We ran SevenNet-0 (machine-learned potential) on VFeC [No. 156] and found that its shear modulus (VRH average) is 57.26 GPa, its Hill Young's modulus E$_{H}$ is 157.0 GPa, its elastic constant C$_{11}$ is 293.2 GPa, its elastic constant C$_{12}$ is 166.2 GPa, its elastic constant C$_{13}$ is 160.8 GPa and its elastic constant C$_{33}$ is 262.6 GPa. When Ge$_{2}$InGaTe$_{5}$ [No. 156] is calculated with rVV10, the density of states at the Fermi level is 0.408 states/eV per atom. When ordered MgGe$_{0.5}$Si$_{0.5}$O$_{3}$ [No. 146] is calculated with SevenNet-l3i5 (machine-learned potential) (remark: without LO-TO splitting), the highest phonon wavenumber at q = 0 (without LO–TO splitting) is 721 1/cm. We ran GGA-PBEsol on VFePd$_{3}$Ni$_{3}$ [No. 115] and found that its cell volume per atom is 12 Å^3/atom. When PtPdSe$_{2}$S$_{2}$ [No. 14] (ε$_{biax}$ = +1.6% in the (001) plane, all other strains zero) is calculated with GGA-PBE (remark: doubtful: it relaxed to a cell whose proportions differ from the given one's by over 8%), the electron effective mass m* is 1.00 m₀. We ran GGA-PBEsol on Sn$_{3}$S$_{2}$Se [No. 71] (at the lattice parameters of Pb$_{3}$S$_{2}$Se) and found that its mean nearest-neighbour (NN) spacing is 2.952 Å and its ⟨d⟩ from the Sn site to its 6 NNs is 2.985 Å. When GdMnGe$_{2}$ [No. 71] is calculated with PBE+U, the formation enthalpy is -0.5 eV atom⁻¹. We ran PBE+D3(BJ) on SbVP2Cl2 [P-6m2] (on the lattice of SbVP2Br2) and found that its mean nearest-neighbour (NN) spacing is 2.588 Å and its ⟨d⟩ from the Cl site to its 3 NNs is 2.889 Å. We ran HSE06@PBE on Pb$_{2}$SbNbO$_{6}$ [No. 38] and found that its computed electronic band gap is 2.3 eV. When Ag$_{3}$Au$_{2}$InSn$_{2}$ [No. 6] is calculated with WC, the average DOS within approximately ±0.2 eV of the Fermi level is 0.326 states/eV per atom. When ordered Sn$_{0.2}$Si$_{0.8}$ [No. 160] (ε$_{biax}$ = +2.4% in the (0001) plane, all other strains zero) is calculated with HSE, the computed electronic band gap is 0.7 eV. We ran GGA-PBEsol on CeAlSn [No. 109] (under biaxial strain of -2.4% in the (001) plane) and found that its cell volume per atom is 24 Å^3/atom. In the lab, HfO2 (Fm-3m) shows a volume of 11.15 Å³/atom (diffraction). We ran revPBE on c-hafnium dioxide and found that its cell volume per atom is 11 Å^3/atom. We ran CHGNet 0.3.0+D3(BJ) (machine-learned potential) on 19H-carborundum (ε$_{biax}$ = +2.25% in the (11$\bar{2}$0) plane, all other strains zero) and found that its E$_{strained}$ − E$_{unstrained}$ is 14.51 meV per atom and its direction-averaged in-plane stress σ$_{ip}$ (positive for tension) is 9.556 GPa. When ordered Ge$_{1.5}$Si$_{1.5}$N$_{4}$ [No. 146] is calculated with MACE-MPA-0+D3(BJ) (machine-learned potential), the B$_{0}$ is 224 GPa. When KLaCr$_{2}$O$_{6}$ [No. 123] is calculated with r²SCAN, the average DOS within approximately ±0.2 eV of the Fermi level is 0.392 states/eV per atom and the largest atomic spin magnetic moment is 1.685 μ_B. We ran r2SCAN+D3(BJ) on GeSiP$_{2}$O [No. 9] and found that its directionally averaged hole effective mass (harmonic mean) is 0.668 m₀. When CdZn4S5 [R3m] (-1.2% biaxial strain in the (10-10) plane) is calculated with MACE-MPA-0 (machine-learned potential), the E$_{strained}$ − E$_{unstrained}$ is 2.212 meV per atom and the direction-averaged in-plane stress σ$_{ip}$ (positive for tension) is -1.393 GPa. Measurements on PtSe2 (P-3m1) find a = 3.728, c = 5.081 Å (1T) and a density of 9.53 g/cm³. We ran PBE+D3(BJ) on 1T-PtSe2 [P-3m1] and found that its a is 3.772 Å, its unit-cell edge length c is 4.818 Å, its theoretical density is 9.877 g/cc, its mean nearest-neighbour (NN) spacing is 2.526 Å, its smallest first-neighbour distance of selenium is 2.526 Å and its distance from selenium to the furthest atom in its first coordination sphere is 2.526 Å. We ran PET-OMat-S (machine-learned potential) on CoNi$_{2}$Cu$_{2}$ [No. 166] and found that its lowest zone-center optical phonon frequency (negative if imaginary) is 77.73 1/cm. We ran SevenNet-0 (machine-learned potential) on CdNi2O4 [Fd-3m] (-1.5% biaxial strain in the (110) plane) and found that its E$_{strained}$ − E$_{unstrained}$ is -1.210 meV per atom and its direction-averaged in-plane stress σ$_{ip}$ (positive for tension) is -1.323 GPa. We ran GGA-PBEsol on half-Heusler HfNiSi (under biaxial strain of -2.25% in the (001) plane) and found that its E$_{strained}$ − E$_{unstrained}$ is 17.32 meV per atom and its direction-averaged in-plane stress σ$_{ip}$ (positive for tension) is -7.713 GPa. We ran GGA-PBEsol on IrCu2Al6 [P2/m] (at 16 GPa) and found that its cell volume per atom is 15 Å^3/atom. We ran r2SCAN+SOC on IrRhAg$_{6}$ [No. 187] (remark: doubtful: it includes the strain energy of another functional's geometry) and found that its formation enthalpy is 0.3 eV atom⁻¹.